PuH2CP2O6 (C2/m): calculated and measured properties

### Volume
| source | value | notes |
|---|---|---|
| r²SCAN | 11.69 Å³/atom | calculated |
| r²SCAN+U | 11.68 Å³/atom | calculated |
| experiment | 12.05 Å³/atom | 100 K, diffraction |